First-principles data

Calculations on GeSnO2 [P4mm] with r2SCAN+rVV10 yield a lowest optical-branch frequency at the BZ center (negative for an imaginary mode) of 56.97 cm⁻¹.

With vdW-DF-cx, we obtain for orthorhombic PHF2 [P212121] (-1.5% biaxial strain in the (001) plane) a mean atomic volume of 11.5 Å³ per atom.

With PBEsol, we obtain for tetragonal ordered KGeCl1.5Br1.5 [P-4m2] a formation energy per atom of -1.23 eV atom⁻¹.

Calculations on trigonal CoRuNiSi6 [P3m1] with PBEsol yield a density of states N(E) averaged over approximately E_F ± 0.2 eV of 0.347 states/eV per atom.

Calculations on orthorhombic LiC [Immm] (+1.5% biaxial strain in the (001) plane) with HSE06@PBE yield a theoretical minimum direct band gap of 4.703 eV.

With PET-MAD-S 1.6 (machine-learned potential), we obtain for rhombohedral ordered In0.5Ga0.5P0.5As0.5 [R3m] (remark: without LO-TO splitting) a highest optical phonon frequency at Γ of 320 cm⁻¹.

Calculations on an atomically thin sheet of CdCaCl4 with HSE06@PBE yield an ionisation energy of 9.03 eV.

With PBE, we obtain for rhombohedral ordered GeS0.5Se0.5 [R-3m] an a-axis lattice constant of 3.920 Å, a c lattice constant of 19.18 Å, a D_calc of 5.002 g/cc and an average distance from each atom to its closest neighbor of 2.752 Å.

Calculations on orthorhombic InAgO [Cmme] with WC yield a density of states N(E) averaged over approximately E_F ± 0.4 eV of 0.128 states/eV per atom.

Calculations on trigonal Mg2AsI [P3m1] (-0.75% biaxial strain in the (10-10) plane) with PBEsol yield an energy relative to the unstrained structure of 0.989 meV/atom and a mean biaxial stress (tension positive) of -0.717 GPa.

Calculations on ferruccite (NaBF4) [Cmcm] with LDA (remark: doubtful) yield a hole eff. mass (directional harmonic avg.) of 4.629 m_e.

Calculations on ZrO2 [Pca21] (-2.4% biaxial strain in the (100) plane) with PBE yield an a-axis lattice constant of 5.410 Å, a cell parameter along the b axis of 4.976 Å, a c lattice constant of 5.005 Å, a D_calc of 6.074 g/cc, an average distance from each atom to its closest neighbor of 2.057 Å and a distance from zirconium to the closest atom in its first coordination shell of 2.024 Å. In the lab, ZrO2 (Pca21) shows a = 5.26, b = 5.068, c = 5.077 Å (diffraction, on the paper's own axes). In the lab, unstrained ZrO2 (phase not stated) shows a density of 6.1 g/cm³ (structural zirconia ceramic).